Simulation summary

TiIn3O6 (R3)
functional: PBE
D(E) averaged from about 0.4 eV below to about 0.4 eV above EF: 0.279 states/eV per atom
spin polarization near the Fermi level: 29.46 %
maximum spin magnetic moment on a single atom: 0.208 μB
mixing enthalpy with respect to R-3c Ti2O3 and R-3c In2O3: 38.05 meV/atom

rhombohedral Ba2N (R-3m, rhombohedral), (10-11) slab, film 16.8 angstroms in thickness
functional: PBEsol
D(E) averaged from about 0.2 eV below to about 0.2 eV above EF: 0.602 states/eV per atom

WTi3O8 (Cmmm), V substituting for Ti (site 1 of 2), 1 in 6
functional: LDA
D(E) averaged from about 0.4 eV below to about 0.4 eV above EF: 0.472 states/eV per atom
spin polarization near the Fermi level: 21.11 %
net spin magnetisation per cell: 2.799 μB
maximum spin magnetic moment on a single atom: 1.629 μB

Cd4Se2STe (Pmm2)
functional: PBE
VRH shear modulus G: 14.99 GPa
aggregate Young's modulus Y (VRH): 40.37 GPa
maximum zone-centre vibrational frequency of the computational cell: 248.0 cm^-1
mixing enthalpy with respect to Pmm2 Cd4S3Te and Pmm2 Cd4Se3Te: 0.322 meV/atom
Poisson's ratio (Voigt–Reuss–Hill average): 0.347
aggregate compressional wave velocity VP: 3.486 km/s

trigonal ordered InAs0.5Sb0.5 (P3m1, trigonal), neutral antimony-on-arsenic antisite defect, calculated in a cell of 36 atoms
functional: r2SCAN
mean outward NN displacement Δr around the defect: 0.134 angstrom
largest displacement of a host atom: 0.143 angstrom

monoclinic SnGe3SSe3 (Pm, monoclinic)
functional: rev-vdW-DF2
bulk modulus B0: 29 GPa

hexagonal Ag3Li (P63/mmc, hexagonal), (10-11) slab, film 10.1 angstroms in thickness
functional: PBE
remark: doubtful: it includes the strain energy of another functional's geometry
surface energy: 0.8 J/m2

rhombohedral ordered In0.5Ga0.5P (R-3m, rhombohedral), (11-20) slab, film 7.6 angstroms in thickness
functional: LDA
D(E) averaged from about 0.2 eV below to about 0.2 eV above EF: 0.310 states/eV per atom

B1 SrS
functional: PBEsol
lattice parameter a: 5.970 angstrom
density: 3.736 g/cc
mean distance to the closest neighbouring atom: 2.985 angstrom
average distance between S and its 6 nearest neighbours: 2.985 angstrom
experiment: a = 6.02 Å (298 K), density 3.643 g/cm³

rhombohedral ordered In0.5Ga0.5Se (R3m, rhombohedral)
functional: PBE+D3(BJ)
bulk modulus B0: 29 GPa

rhombohedral AlBiO3 (R3c, rhombohedral), neutral vacant oxygen site, calculated in a cell of 40 atoms
functional: PBEsol
largest displacement of a host atom: 0.396 angstrom

rhombohedral PbSiC2 (R3m, rhombohedral), substitutional indium impurity at the lead site, (0001) biaxial strain ε∥ = -1% (ordered-cell indexing), 1 of 7 sublattice sites
functional: r2SCAN
remark: doubtful: it includes the strain energy of another functional's geometry
substitution energy E_sub: -0.9 eV

monoclinic Al3LuO6 (Cm, monoclinic)
functional: PBE
lattice parameter a: 12.40 angstrom
unit-cell edge length b: 3.103 angstrom
unit-cell edge length c: 5.874 angstrom

trigonal WNbS3Te (P3m1, trigonal), neutral vacant tungsten site, calculated in a cell of 24 atoms
functional: PBE+D3(BJ)
D(E) averaged from about 0.4 eV below to about 0.4 eV above EF: 0.803 states/eV per atom

GaSb
functional: PBEsol
lattice parameter a: 6.115 angstrom
experiment: a = 6.095 Å (diamond-like)

trigonal NiPdSi (P31m, trigonal), neutral silicon-on-nickel antisite defect, 27-atom supercell, referenced to the pure elements
functional: r2SCAN
remark: doubtful: it includes the strain energy of another functional's geometry
formation energy E_f: 2.8 eV

trigonal Mo2Nb (P-3m1, trigonal), neutral niobium-on-molybdenum antisite defect, Nb-rich case, periodic cell with 27 atoms
functional: SevenNet-l3i5 (machine-learned potential)
formation energy E_f: -0.3 eV

NaLiSc2Te4 (P4/mmm), Br substituting for Te (next to 2 Na and 4 Sc), 6.25% Br
functional: PBE
remark: doubtful: the average over energy may be far from the value at the Fermi level itself, and can even change the other way
D(E) averaged from about 0.4 eV below to about 0.4 eV above EF: 0.186 states/eV per atom

niccolite (NiAs)
functional: PBE
V/N: 15 A^3/atom
experiment: volume 14.07 Å³/atom (diffraction)

CuAl2-type In2Ag
functional: r2SCAN
lattice parameter a: 6.857 angstrom
unit-cell edge length c: 5.740 angstrom
experiment: a = 6.883, c = 5.615 Å (CuAl2 type)

tetragonal SnAuCu (I4/mmm, tetragonal), (001) slab, film 6.5 angstroms in thickness
functional: PBEsol
workfunction: 4.5 eV

zinc blende InN
functional: PBE+D2
V/N: 16 A^3/atom
experiment: InN (P63mc): volume 15.39 Å³/atom (diffraction)

Pt (Fm-3m)
functional: AM05
D(E) averaged from about 0.4 eV below to about 0.4 eV above EF: 1.550 states/eV per atom

monoclinic GaIn5AsSb5 (Cm, monoclinic)
functional: r2SCAN
average distance between Ga and its 4 nearest neighbours: 2.654 angstrom
average distance between In and its 4 nearest neighbours: 2.807 angstrom